rhombohedral Sc4IrCuZn2 (space group No. 166), Ca_{Sc} (next to 1 Cu, 3 Ir and 4 Zn), substitution level 1/16 by r2SCAN+SOC (remark: doubtful: the average over energy may be far from the value at the Fermi level itself, and can even change the other way) → density of states within about 0.4 eV of the Fermi energy 0.574 states/eV per atom
tetragonal Ru2GeSi (space group No. 123) by GGA-PBEsol → elastic constant C33 465.1 GPa, elastic constant C44 74.39 GPa, Poisson's ratio (Hill) 0.324, longitudinal wave speed cL in a polycrystal 6.345 km s⁻¹, transverse sound velocity vt of the polycrystalline aggregate 3.240 km s⁻¹, Debye temperature derived from elastic moduli 460.6 K
(11-20)-oriented rhombohedral cesium oxide surface (space group No. 166), film thickness 8.5 Å by PET-OMAD-S (machine-learned potential) → γ_surf 0.1 J/m²
orthorhombic barium fluoride (space group No. 62) by PET-OMAD-S (machine-learned potential) → volume per atom 18 Å^3/atom; vs measured: BaF2 (Fm-3m): volume = 19.86 Å³/atom (diffraction)
trigonal In2GaAs2Sb (space group No. 156), neutral Sb_{As} (site 2 of 4), supercell size: 36 atoms, reference: pure elements by PBE+D3 (remark: doubtful: it includes the strain energy of another functional's geometry) → defect formation energy 0.5 eV
wurtzite cadmium telluride by GGA-PBEsol → unit-cell parameter a 4.569 Å, c-axis lattice parameter 7.493 Å, density ρ 5.884 g/cm³, average distance from each atom to its closest neighbor 2.801 Å, shortest interatomic distance 2.801 Å; vs measured: a = 4.57, c = 7.47 Å, density = 5.9 g/cm³ (wurtzite, 300 K)
trigonal Cs2PtC2 (space group No. 164), Au_{Pt}, substitution level 1/6 by LAK (remark: doubtful) → M_tot per cell 0.993 Bohr magnetons
HfZrC2 (space group P-6m2), (11-20) surface, 10.0 Å film by LDA (remark: doubtful: it includes the strain energy of another functional's geometry) → γ_surf 3.8 J/m²
monoclinic VSn2S2Se4 (space group No. 12), 2D slab, 1 ML by PBE+D3(BJ) → magnetic moment per atom 0.1 μB per atom
CaMgSi (space group Pnma), neutral Mg vacancy, 24-atom cell, from the pure elements by r²SCAN (remark: doubtful: it includes the strain energy of another functional's geometry) → defect formation energy 2.0 eV
BaSrTe2O6 (space group Pm) by GGA-PBEsol → K0 51 GPa
hexagonal Y2ScAlO6 (space group No. 187), neutral Vac_{O} (next to 3 Sc), supercell size: 30 atoms, reference: pure elements by LDA (remark: doubtful: it includes the strain energy of another functional's geometry) → defect formation energy 6.8 eV
(100)-oriented tetragonal Li2Sn5 surface (space group No. 127), film thickness 5.1 Å by PBE+D3(BJ) → density of states within about 0.2 eV of the Fermi energy 0.428 states/eV per atom
(001)-oriented monoclinic bismuth disulfide surface (space group No. 12), film thickness 13.2 Å by PW91 → E_vac − E_CBM 4.0 eV
MnP-type iridium monosilicide (space group No. 62) by GGA-PBEsol → density of states within about 0.4 eV of the Fermi energy 0.374 states/eV per atom
monoclinic Ga3AlO6 (space group No. 8), neutral Vac_{O} (site 6 of 6), supercell size: 30 atoms, reference: pure elements by GGA-PBEsol → defect formation energy 5.0 eV